DFT results

Experimentally, NbO2 (P42/mnm) has a formation enthalpy of -797 kJ/mol (rutile type).
Q: What does r2SCAN give for rutile niobium dioxide?
A: The formation energy is -2.8 eV/atom.

Experimentally, SiC (3C, F-43m) has a formation enthalpy of -62.7 kJ/mol (298 K).
Task: estimate the HSE06 result for 2H-silicon carbide.
Answer: formation energy -0.3 eV/atom

Q: What does r2SCAN give for Cu2CdSiS4 (space group Pmn21)?
A: The formation energy is -0.6 eV/atom.

Task: estimate the r2SCAN result for Hf3Ti2PbB8 (space group P-6m2).
Answer: formation energy -0.9 eV/atom

As measured, NaHoF4 (alloy, P-6) has a formation enthalpy of -2308 kJ/mol (298 K, oxide melt solution calorimetry).
Q: What does r2SCAN0 give for sodium holmium fluoride (space group C2/m)?
A: The formation energy is -4.1 eV/atom.

Task: estimate the r2SCAN+rVV10 result for Sb2Se2S (space group R3m).
Answer: formation energy -0.3 eV/atom

Measurements on BiAsO4 (phase not stated) find a formation enthalpy of -795.21 kJ/mol (298.15 K).
Q: What does r2SCAN+rVV10 give for rooseveltite (bismuth arsenate)?
A: The formation energy is -1.5 eV/atom.

Task: estimate the r2SCAN result for BeSiP2 (space group C222).
Answer: formation energy -0.4 eV/atom

Task: estimate the r2SCAN+rVV10 result for ZnGaSnAs3 (space group P21).
Answer: formation energy -0.3 eV/atom

Q: What does r2SCAN give for LiLuMo3O8 (lithium lutetium molybdenum oxide) (space group P6_3mc)?
A: The formation energy is -2.5 eV/atom.

Task: estimate the r2SCAN result for ScRuSb (space group P42/mmc).
Answer: formation energy -0.6 eV/atom

Task: estimate the r2SCAN result for PtBe4Al (space group P-6m2).
Answer: formation energy -0.4 eV/atom

Q: What does r2SCAN+rVV10 give for Cd4Mn5SbTe8 (space group I-4m2)?
A: The formation energy is -0.4 eV/atom.

Q: What does r2SCAN give for YScO4H2 (space group R-3m)?
A: The formation energy is -2.7 eV/atom.

Task: estimate the r2SCAN result for LiBaIrF6 (lithium barium iridium fluoride) (space group F-43m).
Answer: formation energy -2.8 eV/atom

Q: What does r2SCAN give for LiCrTe2 (space group I41/amd)?
A: The formation energy is -0.6 eV/atom.